| Formula | Space group | System | Method | Remark | Result | measured |
|---|---|---|---|---|---|---|
| C15 CaAl2 | Fd-3m | - | vdW-DF-cx | - | elastic stiffness constant C33 118 GPa; elastic stiffness constant C44 42.7 GPa; elastic stiffness constant C66 42.7 GPa | - |
| sphalerite-type cadmium telluride | - | - | AM05 | - | zone-center transverse-optic mode frequency ωTO 137 cm⁻¹ | zone-centre TO phonon = 140 cm⁻¹ (single crystal, 293 K, polished on pitch, infrared reflectivity) |
| rock-salt tin(II) telluride | - | - | r2SCAN meta-GGA | - | cohesive energy E_coh 3.01 eV/atom | cohesive energy = 568 kJ/mol (heats of formation) |
| monoclinic Ga2S3 | Cc | - | RPBE | - | formation energy per atom -0.6 eV/atom | formation enthalpy = -122.8 kcal/mol (298 K) |
| La2MgTiO6 | P21/c | - | vdW-DF-cx | - | length of lattice vector a 5.541 Å; lattice parameter b 5.577 Å; unit-cell edge length c 9.589 Å; angle β between lattice vectors a and c 125.20 deg | a = 5.564 Å (powder XRD, on the paper's own axes) |
| tetragonal thallium indium ditelluride | I4/mcm, tetragonal | - | r2SCAN+rVV10, corrected for spin-orbit coupling | - | computed band gap 0.6 eV | band gap = 0.86 eV (indirect) |
| Na2In2GeS6 | Cc, monoclinic | - | DFT (PBEsol) | - | length of lattice vector a 12.040 Å; lattice parameter b 7.928 Å; unit-cell edge length c 12.296 Å; angle β between lattice vectors a and c 108.74 deg | a = 12.165, b = 7.821, c = 12.236 Å (single crystal, 293 K, single-crystal X-ray diffraction, on the paper's own axes) |
| sphalerite zinc(II) selenide | - | - | LAK | - | formation energy per atom -0.9 eV/atom | formation enthalpy = -159.1 kJ/mol, or -0.8245 eV/atom (298 K) |
| barringerite (diiron phosphide) | - | - | HSEsol | - | volume 12 Å³ per atom | volume = 10.77 Å³/atom (diffraction) |
| tausonite (STO) | - | - | SCAN | - | elastic stiffness constant C33 360 GPa; elastic stiffness constant C44 124 GPa; elastic stiffness constant C66 124 GPa | C44 = 121.5 GPa (single crystal, 300 K) |
| calcium titanium silicate | C2/c, monoclinic | - | rev-vdW-DF2 | - | length of lattice vector a 6.578 Å; lattice parameter b 8.728 Å; unit-cell edge length c 7.049 Å; angle β between lattice vectors a and c 113.75 deg | - |
| chalcopyrite copper gallium disulfide | I-42d, tetragonal | - | DFT (PBE) | without LO-TO splitting | top zone-centre optical mode 339 cm⁻¹ | highest zone-centre phonon = 372 cm⁻¹ (chalcopyrite, Raman spectroscopy) |
| MgAgAs-type hafnium nickel tin | - | - | DFT (PBE) | - | volume 19 Å³ per atom | volume = 18.76 Å³/atom (diffraction) |
| AuCu3-type LaPd3 | - | - | MS2 | - | volume 18 Å³ per atom | volume = 18.85 Å³/atom (diffraction) |
| Cs4Ge(P2Se6)2 | Pca2_1, orthorhombic | after r2SCAN+rVV10 structural relaxation | r2SCANh | - | computed lowest direct bandgap 2.12 eV | - |
| rock-salt YbSe | Fm-3m | - | HSE06 hybrid DFT | - | computed lowest direct bandgap 1.51 eV | - |
| Tl6SI4 | P4/mnc, tetragonal | - | B3LYP | it relaxed far from the starting structure | length of lattice vector a 10.041 Å; unit-cell edge length c 10.283 Å | a = 9.176, c = 9.588 Å (293 K, diffraction) |
| Heusler Pd2ZrSn | - | - | PBE0 | - | volume 18 Å³ per atom | - |
| Ti2AlC MAX phase | P63/mmc | - | r2SCAN+rVV10 | - | volume 14 Å³ per atom | - |
| pyrite-type platinum diarsenide | - | - | r2SCAN meta-GGA | - | cohesive energy E_coh 4.40 eV/atom | - |
| Ce3Al | P63/mmc | - | rVV10 | - | length of lattice vector a 6.814 Å; unit-cell edge length c 5.309 Å | a = 7.05, c = 5.462 Å (α, A3) |
| YLF (yttrium lithium fluoride) | - | - | PBE+D3 | - | computed lowest direct bandgap 8.12 eV | band gap = 10.0 eV (scheelite) |
| rock-salt potassium bromide | - | - | r2SCAN meta-GGA | - | incompressibility 16 GPa | bulk modulus = 14.8 GPa (NaCl structure, 298 K, adiabatic) |
| AgCd2GaS4 | Pmn21 | - | SCAN | - | length of lattice vector a 8.146 Å; lattice parameter b 6.906 Å; unit-cell edge length c 6.616 Å | a = 8.139, b = 6.939, c = 6.601 Å (on the paper's own axes) |